Computed values

crystal	symmetry	system	theory	remark	result	expt.
Ag2ZnSnTe4	I-4, tetragonal	+2.25% biaxial strain in the (001) plane	LDA	without LO-TO splitting	highest-frequency Γ mode without LO–TO splitting 181 cm-1	-
ZrTi3S8	R-3m	at 6 GPa	GFN1-xTB (tight binding)	-	average volume per atom 17.0 Å³/atom	-
WMoPt4	P4/mmm	+2.4% uniaxial strain along [001]	TPSS	-	average volume per atom 15.4 Å³/atom	-
HfTiZnIn	P4mm	-	r2SCAN	-	lowest q = 0 optical phonon frequency ν_opt (minus sign if imaginary) 93.75 cm-1	-
Au2CdSiSe3Te	Cm, monoclinic	-	r2SCAN	without LO-TO splitting	highest-frequency Γ mode without LO–TO splitting 395 cm-1	-
CoNi5	P4/mmm	+0.8% uniaxial strain along [110]	MEAM (force field)	without LO-TO splitting	highest-frequency Γ mode without LO–TO splitting 319 cm-1	-
Sr3Al2O6	I4/mmm	-	PET-OMAD-S+D3(BJ) (machine-learned potential)	-	C44 70.54 GPa; ν_VRH 0.255; aggregate compressional wave velocity V_P 6.945 km/s; speed of sound (shear waves, polycrystal) 3.986 km/s; θ_D^el 568.8 K	-
LaTeO3F	P-1, triclinic	+1% uniaxial strain along [100]	r2SCAN	-	longest Te bond length in the first coordination shell 1.883 Å	-
Ag2CdSnSe2Te2	Fmm2, orthorhombic	-	PET-OMAD-S (machine-learned potential)	without LO-TO splitting	highest-frequency Γ mode without LO–TO splitting 202 cm-1	-
Zn3Ir	I4/mmm, tetragonal	on the lattice of Zn3Al	PBEsol	-	(ρλ)_ab 11.39 10⁻¹⁶ Ω m²; out-of-plane (c-axis) ρλ product 8.744 10⁻¹⁶ Ω m²	-
BaSbO2Cl	Cmcm, orthorhombic	-	PBEsol	-	relative permittivity ε_r (electronic contribution, averaged over directions) 4.193; directionally averaged long-wavelength refractive index 2.048	-
Ba4SrTe5	I4/mmm	-	PET-OMat-S (machine-learned potential)	-	bulk modulus B 28 GPa	-
chalcopyrite copper gallium sulfide	-	-1% uniaxial strain along [110]	PET-OMat-S (machine-learned potential)	-	average volume per atom 19.0 Å³/atom	unstrained CuGaS2 (I-42d): volume 18.75 Å³/atom (diffraction)
CsRb2KH4	Cmmm, orthorhombic	-	r2SCAN	-	mean nearest-neighbour (NN) distance of cesium for a coordination number of 6 3.121 Å	-
W4Ru3	R3m, rhombohedral	-	MACE-MPA-0 (machine-learned potential)	-	E_f 0.18 eV per atom	-
SrPdGa3	I4mm, tetragonal	-	HSE06	-	lowest q = 0 optical phonon frequency ν_opt (minus sign if imaginary) 78.36 cm-1	-
Ta2WB2	P4/mbm, tetragonal	-	r2SCAN	-	E_f -0.73 eV per atom	-
VCr3Se5S	P1	-	r2SCAN	doubtful: the gap is so narrow that the bands may be inverted	average electron effective mass 1.87 m0	-
SrCu2GeP	I4mm, tetragonal	on the lattice of SrPd2GeP	PBEsol	-	phonon-limited basal-plane resistivity at 300 K 25.21 uOhm cm; phonon resistivity ρ_ph parallel to c at T = 300 K 26.75 uOhm cm; electron-phonon coupling constant λ 0.450; electron mean free path (EMFP) at 300 K 7.728 nm	-
ZnAl2O4 spinel	Fd-3m	-1.5% biaxial strain in the (001) plane	PBEsol	-	strain energy 4.013 meV atom⁻¹; half-trace of the in-plane stress tensor (compression negative) -4.354 GPa	-
Hf4Pd	I4/mmm, tetragonal	-	OFR2	-	D(E) averaged from about 0.2 eV below to about 0.2 eV above E_F 1.027 states/eV per atom	-
RbNaGa2Si2	P4mm	-	PBEsol	-	average volume per atom 24.6 Å³/atom	-
InAl2As2Sb	Pm, monoclinic	-	r2SCAN	-	theoretical band gap E_g 0.64 eV	-
copper(I) nitride	Pm-3m, cubic	-	LDA	-	E_f 0.22 eV per atom	formation enthalpy 17.8 kcal/mol (298 K)